Calculated properties

alpha-cristobalite silicon dioxide (space group P41212) by r2SCAN → phonon frequency ω of the mode with the highest Raman intensity 419 cm^-1, area fraction of the most intense Raman line in per cent 43, Raman scattering efficiency of the most intense mode 28 ×10⁻⁹ per cm per sr, total Raman efficiency S_tot 64 ×10⁻⁹ per cm per sr, average high-frequency dielectric constant ε_∞ 2.20; vs lab value: electronic permittivity 2.2 (along c)
8H-ZnS (space group P63mc) by r2SCAN → phonon frequency ω of the mode with the highest Raman intensity 275 cm^-1, area fraction of the most intense Raman line in per cent 41, Raman scattering efficiency of the most intense mode 15 ×10⁻⁹ per cm per sr, total Raman efficiency S_tot 37 ×10⁻⁹ per cm per sr, average high-frequency dielectric constant ε_∞ 5.42; vs lab value: ZnS (phase not stated): electronic permittivity 5.1
barium azide (space group P21/m) by r2SCAN → phonon frequency ω of the mode with the highest Raman intensity 155 cm^-1, area fraction of the most intense Raman line in per cent 17, Raman scattering efficiency of the most intense mode 250 ×10⁻⁹ per cm per sr, total Raman efficiency S_tot 1500 ×10⁻⁹ per cm per sr, average high-frequency dielectric constant ε_∞ 2.93
Zn3MoN4 (space group Pmn21) by r2SCAN → phonon frequency ω of the mode with the highest Raman intensity 848 cm^-1, area fraction of the most intense Raman line in per cent 73, Raman scattering efficiency of the most intense mode 2700 ×10⁻⁹ per cm per sr, total Raman efficiency S_tot 3600 ×10⁻⁹ per cm per sr, average high-frequency dielectric constant ε_∞ 7.04
TbSF (space group P4/nmm) by r2SCAN → phonon frequency ω of the mode with the highest Raman intensity 278 cm^-1, area fraction of the most intense Raman line in per cent 46, Raman scattering efficiency of the most intense mode 180 ×10⁻⁹ per cm per sr, total Raman efficiency S_tot 390 ×10⁻⁹ per cm per sr, average high-frequency dielectric constant ε_∞ 5.37
Zn2SiSe4 (space group I-42m) by r2SCAN → phonon frequency ω of the mode with the highest Raman intensity 139 cm^-1, area fraction of the most intense Raman line in per cent 43, Raman scattering efficiency of the most intense mode 840 ×10⁻⁹ per cm per sr, total Raman efficiency S_tot 1900 ×10⁻⁹ per cm per sr, average high-frequency dielectric constant ε_∞ 6.12
NaBaIrH6 (space group F-43m) by r2SCAN → phonon frequency ω of the mode with the highest Raman intensity 755 cm^-1, area fraction of the most intense Raman line in per cent 34, Raman scattering efficiency of the most intense mode 390 ×10⁻⁹ per cm per sr, total Raman efficiency S_tot 1100 ×10⁻⁹ per cm per sr, average high-frequency dielectric constant ε_∞ 3.47
Ba3SrZn2W2O12 (space group R3m) by r2SCAN → phonon frequency ω of the mode with the highest Raman intensity 828 cm^-1, area fraction of the most intense Raman line in per cent 49, Raman scattering efficiency of the most intense mode 250 ×10⁻⁹ per cm per sr, total Raman efficiency S_tot 500 ×10⁻⁹ per cm per sr, average high-frequency dielectric constant ε_∞ 4.52
PbFCl-type barium hydride bromide by r2SCAN+rVV10 and r2SCAN → phonon frequency ω of the mode with the highest Raman intensity 783 cm^-1, area fraction of the most intense Raman line in per cent 45, Raman scattering efficiency of the most intense mode 160 ×10⁻⁹ per cm per sr, total Raman efficiency S_tot 350 ×10⁻⁹ per cm per sr, average high-frequency dielectric constant ε_∞ 3.72
PZT 75/25 (space group Pm) by r2SCAN → phonon frequency ω of the mode with the highest Raman intensity 146 cm^-1, area fraction of the most intense Raman line in per cent 16, Raman scattering efficiency of the most intense mode 300 ×10⁻⁹ per cm per sr, total Raman efficiency S_tot 1900 ×10⁻⁹ per cm per sr, average high-frequency dielectric constant ε_∞ 5.64
CdGaAsS (space group R3m) by r2SCAN → phonon frequency ω of the mode with the highest Raman intensity 257 cm^-1, area fraction of the most intense Raman line in per cent 60, Raman scattering efficiency of the most intense mode 2600 ×10⁻⁹ per cm per sr, total Raman efficiency S_tot 4300 ×10⁻⁹ per cm per sr, average high-frequency dielectric constant ε_∞ 8.44
Ag4HfTe4 (space group I-42m) by r2SCAN+rVV10 and r2SCAN → phonon frequency ω of the mode with the highest Raman intensity 174 cm^-1, area fraction of the most intense Raman line in per cent 34, Raman scattering efficiency of the most intense mode 4100 ×10⁻⁹ per cm per sr, total Raman efficiency S_tot 12000 ×10⁻⁹ per cm per sr, average high-frequency dielectric constant ε_∞ 7.85